Calculated properties

Crystal	Theory	Volume [Å³/atom]	experiment
o-zirconium(IV) nitride	PET-MAD-S 1.6+D3(BJ) (machine-learned potential)	12.3	Zr3N4 (I-43d): volume 10.94 Å³/atom (diffraction)